YMgSn (I4/mmm) | r²SCAN | volume 25.6 Å3/atom
RbCuSe (P63/mmc) | optB86b-vdW | volume 25.9 Å3/atom
Hf3Ir2PdAl3 (P-62m) | GGA-PBE | volume 17.2 Å3/atom
LuInF6 (R-3) | r2SCAN+U | volume 17.0 Å3/atom
Ca3Fe2O5Cl2 (I4/mmm) | r²SCAN | volume 14.4 Å3/atom
RbNbBr6 (R-3) | r2SCAN+rVV10 | volume 31.5 Å3/atom
Ag2Ta4O11 (R32) | r²SCAN | volume 12.3 Å3/atom
AuTeS (P-1) | r2SCAN+D4 | volume 24.9 Å3/atom
rubidium ferrite (Pna21) | r2SCAN+U | volume 17.2 Å3/atom; vs experiment: RbFeO2 (Pbca): volume 16.86 Å³/atom (298 K, diffraction)
Y13Rh4Bi9Te4 (R3) | r²SCAN | volume 28.9 Å3/atom
rubidium tetrafluoroaluminate (P6222) | GGA-PBE | volume 25.5 Å3/atom; vs experiment: RbAlF4 (P4/mbm): volume 13.75 Å³/atom (diffraction)
BaGeOS2 (P212121) | GGA-PBE | volume 26.5 Å3/atom